DFT results

[GGA-PBEsol] Mg6Y6Rh2Ag2ZnAu [P-6]: atomic volume = 21.7 Å³ per atom
[GGA-PBEsol] Na2LaYTe3S [Pm]: atomic volume = 30.1 Å³ per atom
[r2SCAN+SOC] RbNaHgF6 [P312]: atomic volume = 19.3 Å³ per atom
[MACE-MPA-0 (machine-learned potential)] Ni3B2 [C2/m]: atomic volume = 8.6 Å³ per atom
[PET-OMat-S (machine-learned potential)] BaWN3 [C2/m]: atomic volume = 17.3 Å³ per atom
[r²SCAN] wurtzite HgS: atomic volume = 26.2 Å³ per atom [lab value: HgS (F-43m): volume 25.05 Å³/atom (diffraction)]
[OFR2] Sr6SnGeO2 [Imm2]: atomic volume = 26.0 Å³ per atom
[HSE06] Ba4Ni4SiGe7 [Cm]: atomic volume = 21.4 Å³ per atom
[r2SCAN+rVV10] Zr2N2O [I4/mmm]: atomic volume = 17.7 Å³ per atom
[GGA-PBEsol] Mg3Y3Au2Ag [P-62m]: atomic volume = 22.2 Å³ per atom
[r²SCAN] Ti4IrCu [P4/mmm]: atomic volume = 15.3 Å³ per atom
[HISS] Au3Ag3In2 [Pmmm]: atomic volume = 18.4 Å³ per atom
[MACE-MPA-0 (machine-learned potential)] Sc5Si3 [I4/mcm]: atomic volume = 19.2 Å³ per atom
[GGA-PBEsol] Fe12CoNiPt2 [I4/mmm]: atomic volume = 11.8 Å³ per atom
[r²SCAN] NaLuO2 [R-3m]: atomic volume = 13.1 Å³ per atom
[MACE-MPA-0 (machine-learned potential)] MgIrGe [P4/nmm]: atomic volume = 17.2 Å³ per atom